| formula | space group | system | method | remark | result | experimental value |
|---|---|---|---|---|---|---|
| In3N2 (indium nitride) | R-3m, no. 166 | - | vdW-DF3-opt1 | - | heat of formation 0.1 eV atom⁻¹ | - |
| C2MoN2Ru2W5 | C2, no. 5 | - | PBEsol | - | density of electronic states g(E) within roughly 0.4 eV on either side of the Fermi level 0.570 states/eV per atom; G_VRH 130.8 GPa; aggregate Young's modulus Y (VRH) 346.7 GPa; highest phonon frequency at q = 0 for the cell used in the calculation 780.2 cm⁻¹; energy relative to the composition-weighted average of Mo3RuCN and W3RuCN in their Imm2 forms -8.987 meV atom⁻¹; VRH Poisson's ratio 0.326 | - |
| AgNaSiTe4Zn | I-4, no. 82 | - | PBEsol | - | lowest Γ-point phonon frequency excluding acoustic modes (imaginary reported as negative) 12.96 cm⁻¹ | - |
| bismuth oxyfluoride | R-3m, no. 166 | - | MACE-MPA-0+D3(BJ) (machine-learned potential) | - | volume 16 Å³/atom | BiOF (P4/nmm): volume 14.66 Å³/atom (diffraction) |
| CN2TiV2 | I4mm, no. 107 | - | HSE03 | - | density of electronic states g(E) within roughly 0.2 eV on either side of the Fermi level 0.415 states/eV per atom | - |
| Pb2CdSSe2 | Imm2 | - | HSE06 | - | calculated minimum direct band gap 1.634 eV | - |
| Ga7PBi6 | I-4m2 | - | HSE06 | - | calculated band-gap energy 0.0 eV | - |
| CsScTe2 (cesium scandium telluride) | C2/c, no. 15 | - | LDA | - | orientationally averaged effective hole mass (harmonic average) 0.965 m_0 | - |
| CaZr2SeO8 | Cmmm | - | LDA | - | calculated minimum direct band gap 1.721 eV | - |
| AlIn3NSb3 | Cm, no. 8 | - | PBEsol | without LO-TO splitting | highest Γ-point phonon frequency 755 cm⁻¹ | - |
| Sc2InN3 (scandium indium nitride) | I4/mmm, no. 139 | +1.5% (001) biaxial strain | LDA | - | volume 12 Å³/atom | - |
| YLaAl4 | F-43m | - | r²SCAN | without LO-TO splitting | highest Γ-point phonon frequency 354 cm⁻¹ | - |